DFT results

r2SCAN run on AgBaCl6 (R-3m) finished: cell volume per atom = 26 A^3/atom
r2SCAN run on CaCePd2As2 (Pmma), -0.8% uniaxial strain along [001] finished: calculated band-gap energy = 0.0 eV
GW (G₀W₀@HSE06) run on Ga2O5Pb2 (Immm) finished: calculated band-gap energy = 3.7 eV
GW (G₀W₀@r²SCAN) run on Y2SeO6 (I-42m) finished: calculated direct band gap = 6.697 eV
HSE06 run on Cu2InY2 (P4/mbm), +1.6% uniaxial strain along [110] finished: calculated band-gap energy = 0.0 eV
HSE06 run on CaO8Zn7 (P3m1) finished: calculated band-gap energy = 2.8 eV
PET-OMAD-S (machine-learned potential) run on HgO4W (C2/c) finished: cell volume per atom = 14 A^3/atom [experimental value: volume = 13.47 Å³/atom (295 K, diffraction)]
PET-MAD-S 1.6 (machine-learned potential) run on AlB2NSb2 (P3m1) finished: wavenumber of the lowest-lying optical phonon at the Brillouin zone centre (negative if imaginary) = 77.47 1/cm